DFT results

DFT (PBE) predicts that HfTiN2 (C2/m) has a computed bandgap energy of 0.00 eV. HSE03 gives tetragonal Na2LiInP2 (sodium lithium indium phosphide) (P-4m2) a computed bandgap energy of 1.00 eV. HSE06@PBE gives orthorhombic K5RbS6 (potassium rubidium sulfide) (Amm2) (-4.5% biaxial strain in the (100) plane) a computed bandgap energy of 2.43 eV. DFT (PBE) gives TaTi2VSi4 (Pmm2) a computed bandgap energy of 0.00 eV. GW (G₀W₀@LDA) gives HfZrO4 (Cmmm) (at 4 GPa) a computed bandgap energy of 5.52 eV. GLLB-SC gives trigonal ordered GaSe0.875S0.125 (P3m1) a computed bandgap energy of 1.56 eV. DFT (r2SCAN) gives orthorhombic Ti2NbGe6 (titanium niobium germanide) (C222) a computed bandgap energy of 0.00 eV. PBE0@PBE gives trigonal Cd3Mg3S5Te (P3m1) (+2.25% shear strain between [0001] and [1-100]) a computed bandgap energy of 1.69 eV. DFT (LDA) gives rock-salt ZnO (Fm-3m) a computed bandgap energy of 0.86 eV. As measured, ZnO (P63mc) has a band gap of 3.37 eV (powder, 10 K, photoluminescence). RPBE gives orthorhombic Al-Cu compound AlCu3 (Pmm2) (on the lattice of NiCu3) a computed bandgap energy of 0.00 eV. PBE+D3 predicts that fluorite-type BaF2 (+0.8% uniaxial strain along [111]) has a computed bandgap energy of 6.70 eV. Measurements on unstrained BaF2 (Fm-3m) find a band gap of 10.6 eV. DFT (PBE) predicts that a sheet of BiSbS3 has a computed bandgap energy of 0.66 eV. LDA (VWN) gives rhombohedral Sb (at 1.5 GPa) a computed bandgap energy of 0.00 eV. Experimentally, Sb (amorphous) at ambient pressure has a band gap of 0.1 eV. PBE0@PBE gives Mo4S3Se5 (P3m1) a computed bandgap energy of 1.57 eV. DFT (r2SCAN) predicts that CuAu-ordered Ga0.5Al0.5As (P-4m2) (+2% uniaxial strain along [001]) has a computed bandgap energy of 1.38 eV. DFT (PBEsol) gives TaNbP2 (P-6m2) (at 3 GPa) a computed bandgap energy of 0.00 eV. AM05 predicts that tetragonal MnCoB2 (manganese cobalt boride) (I-4m2) has a computed bandgap energy of 0.00 eV. PW91 gives trigonal Al4N3P (P3m1) a computed bandgap energy of 0.00 eV. DFT (PBE) gives BaCaCu2O4 (Amm2) (at 2 GPa) a computed bandgap energy of 0.00 eV. GW (G₀W₀@PBE) gives Rb2ClBr (P4/mmm) a computed bandgap energy of 6.44 eV. DFT (LDA) predicts that HfWSiPd (Pmmm) has a computed bandgap energy of 0.00 eV. rev-vdW-DF2 predicts that orthorhombic PdSeS (Pca21) (+0.8% biaxial strain in the (001) plane) has a computed bandgap energy of 0.00 eV. Experiment gives unstrained PdSeS (alloy, Pbca) a band gap of 0.65 eV. DFT (PBE) predicts that monoclinic ordered Sn0.5Ge0.5Te (Pm) (+1% biaxial strain in the (001) plane) has a computed bandgap energy of 0.17 eV. DFT (PBE) gives tetragonal Hf3TaC4 (hafnium tantalum carbide) (P4/mmm) a computed bandgap energy of 0.00 eV.